First-principles data

[LAK] orthorhombic SiP (Cmc21), geometry from r2SCAN plus rVV10 nonlocal correlation: calculated band gap Eg = 1.70 eV; vs experimental value: band gap 1.71 eV
[PBEsol with ACBN0's U's] rhombohedral Sb2Te3, geometry from r2SCAN plus rVV10 nonlocal correlation: calculated band gap Eg = 0.43 eV; vs experimental value: band gap 0.3 eV (300 K)